Computed values

Crystal & Space group & experiment & Functional & Mean atomic volume [Å³/atom] \\
\hline
WAlO4 & Cmmm, orthorhombic & WAlO4 (C2/m): volume 9.78 Å³/atom (diffraction) & PET-OMAD-S (machine-learned potential) & 9.9 \\
SrPtAl & P-62m, hexagonal & - & HSE12s & 21.9 \\
YFe2Si2 & Fmmm, orthorhombic & - & PET-OMat-S (machine-learned potential) & 14.9 \\
tetragonal BaMoO4 & - & volume 16.67 Å³/atom (298 K, diffraction) & hybrid DFT (HSE06) & 16.8 \\